{"formula": "ordered Ge0.25Si0.75", "sg": "Pmn2_1", "case": "-0.75% biaxial strain parallel to (001)", "xc": "Tersoff (force field)", "remark": "without LO-TO splitting", "highest phonon wavenumber at q = 0 (without LO–TO splitting) [cm^-1]": 529, "experiment": "Ge0.25Si0.75 (diamond-type random alloy, Fd-3m): highest zone-centre phonon 502 cm⁻¹ (film, 300 K, Raman scattering)"}
{"formula": "ordered CdSe0.5Te0.5", "sg": "P-4m2", "case": "-0.8% biaxial strain parallel to (001)", "xc": "PBE+SOC", "remark": "without LO-TO splitting", "highest phonon wavenumber at q = 0 (without LO–TO splitting) [cm^-1]": 167}
{"formula": "RbSnBr3 (rubidium tin bromide)", "sg": "Pm-3m", "xc": "PET-MAD-S 1.6+D3(BJ) (machine-learned potential)", "remark": "without LO-TO splitting", "highest phonon wavenumber at q = 0 (without LO–TO splitting) [cm^-1]": 71}
{"formula": "TiMoRu2Si2", "sg": "Pmc2_1", "xc": "SevenNet-0 (machine-learned potential)", "remark": "without LO-TO splitting", "highest phonon wavenumber at q = 0 (without LO–TO splitting) [cm^-1]": 365}